First-principles data

| crystal | space group | measured | functional | remark | result |
|---|---|---|---|---|---|
| scheelite-type BaWO4 | I41/a | refractive index = 1.84 | r²SCAN, of the electrons alone, at long wavelengths | - | refractive index 1.807; optical birefringence 0.001 |
| Mg6CuHg4 | Ibam | - | r2SCAN | - | E_form -0.1 eV atom⁻¹ |
| orthorhombic Sb2S3 | - | density = 4.56 g/cm³ (stibnite) | r²SCAN+D4 | - | mass per unit volume 4.53 g/cm^3; E_hull (compound itself excluded from the hull) -65 meV per atom |
| SrHfN2 | P4/nmm | - | DD-r²SCANH with spin-orbit coupling | - | theoretical band gap E_g 3.0 eV |
| CeGeO4 | I41/amd | - | HSE06 | - | theoretical band gap E_g 3.4 eV |
| CsIO3 | R3m | CsIO3 (phase not stated): formation enthalpy = -526.3 kJ/mol (298 K) | r2SCAN | - | E_form -1.0 eV atom⁻¹ |
| Y2UO6 | Immm | - | r²SCAN+D4 | - | theoretical band gap E_g 1.9 eV |
| Sr2CuGa | R3m | - | linear response in PBEsol | - | dimensionless e-ph coupling constant 0.39 |
| Pt2AgIn | I4/mmm | - | r2SCAN | - | average volume per atom 17 A^3/atom |
| TlBiTi2O6 | R3m | - | HSE06 | - | average volume per atom 13 A^3/atom |
| SrIrH7 | P212121 | - | r2SCAN | - | E_form -0.4 eV atom⁻¹ |
| BaPtSn | P-6m2 | - | PBEsol | - | average volume per atom 29 A^3/atom |
| Na2SiAs2 | Ibam | - | r²SCAN+rVV10 | - | magnetic moment 0.0 μ_B/atom |
| Sc2RuAg3 | P4/mmm | - | r2SCAN | - | average volume per atom 18 A^3/atom |
| LiYCu2Al2 | Cmmm | - | r2SCAN | - | mass per unit volume 4.70 g/cm^3; E_hull (compound itself excluded from the hull) 46 meV per atom; energy of cohesion 3.80 eV atom⁻¹; N(E_F) 0.43 per eV per atom |
| Cd2SnBr6 | P-31m | - | r2SCAN | - | theoretical band gap E_g 2.5 eV |
| MgAl2Te2S2 | R-3m | - | r²SCAN+rVV10 | - | mass per unit volume 3.62 g/cm^3; E_hull (compound itself excluded from the hull) 11 meV per atom; energy of cohesion 3.96 eV atom⁻¹ |
| HfNb3GaC3 | P3m1 | - | r²SCAN, from the Fermi surface | - | mean plasma frequency 0.92 eV |
| Ca4BiSbO | I4mm | - | r2SCAN | without LO-TO splitting | ω_max(Γ) 327 cm^-1 |
| Au2Se | R-3m | - | HSE06, on the structure from r²SCAN+rVV10 | - | HSE06 electronic dielectric constant 7.74 |
| Cs3BiBr6 | P42/m | - | HSE06 | - | theoretical band gap E_g 4.2 eV |
| InOI | Pmmn | - | r2SCAN | - | clamped-ion permittivity ε_∞ computed with the r2SCAN functional 4.78 |
| Ca2ReH6 | Fm-3m | - | r2SCAN | - | E_form -0.5 eV atom⁻¹ |
| NiPtBe2 | Fm-3m | - | r2SCAN | - | magnetic moment 0.0 μ_B/atom |